DFT results

BEEF-vdW run on monoclinic indium orthotantalate (C2/m, monoclinic) finished: cell volume per atom = 15 Å3/atom [experimental value: InTaO4 (P2/c): volume = 11.98 Å³/atom (diffraction)]
PET-OMat-S (machine-learned potential) run on tetragonal CsCaP (P4/nmm, tetragonal), -1% (001) biaxial strain finished: cell volume per atom = 35 Å3/atom
vdW-DF3-opt2 run on orthorhombic Tl2PdCl3Br (Amm2, orthorhombic) finished: cell volume per atom = 31 Å3/atom
r2SCAN run on cubic Pt3Si (Pm-3m, cubic) finished: cell volume per atom = 15 Å3/atom
PET-OMat-S (machine-learned potential) run on tetragonal Mo3Ru (P4/mmm, tetragonal) finished: cell volume per atom = 15 Å3/atom
PBEsol run on tetragonal SrCoAl6 (P4/mmm, tetragonal) finished: cell volume per atom = 19 Å3/atom
PBEsol run on tetragonal SrPdAuSi2 (I-4m2, tetragonal), +1.2% [110] uniaxial strain finished: cell volume per atom = 19 Å3/atom
PBEsol run on orthorhombic CuPt2NiAl4 (Cmmm, orthorhombic) finished: cell volume per atom = 13 Å3/atom
GFN1-xTB (tight binding) run on tetragonal RuCo2NiSi8 (P4/mmm, tetragonal), +2% (001) biaxial strain finished: cell volume per atom = 15 Å3/atom
HSEsol run on L12 Fe3Pt (Pm-3m, cubic) finished: cell volume per atom = 13 Å3/atom [experimental value: volume = 14.49 Å³/atom (diffraction)]
SOGGA11 run on tetragonal LaAuGa6 (P4/mmm, tetragonal) finished: cell volume per atom = 20 Å3/atom
PET-OMAD-S (machine-learned potential) run on trigonal TiTaAlC (P-3m1, trigonal) finished: cell volume per atom = 14 Å3/atom